Computed values

PET-OMat-S (machine-learned potential) run on K2LiSbI6 in Fm-3m finished: mean atomic volume = 42.9 Å³/atom
optB86b-vdW run on PtCoOSe in R3m finished: mean atomic volume = 13.9 Å³/atom
r²SCAN run on Cd3Ga2SiO8 in Cm (remark: doubtful) finished: hole effective mass (harmonic mean over directions) = 2.077 m_0
GGA-PBE run on LaCrGe₃ in P6₃/mmc, AFM, alternating (0001) planes finished: DOS near EF (about ±0.4 eV) = 0.542 states/eV per atom, largest local magnetic moment (spin contribution) = 1.837 Bohr magnetons, energy relative to the FM-initialized state = 88.45 meV per Cr atom; vs expt.: LaCrGe3 (hexagonal BaNiO3-type, P63/mmc): ordered moment 1.25 μB (for Cr)